Simulation summary

1. YVO4 (Cmcm): r2SCAN meta-GGA average volume per atom 14.9 Å^3/atom; vs lab value: YVO4 (I41/amd): volume 13.28 Å³/atom (diffraction)
2. Ni2SnSb (R-3m), cell parameters taken from Au2SnSb: MACE-MPA-0 (machine-learned potential) lowest ω_opt(Γ) (< 0 if imaginary) -90.74 cm^-1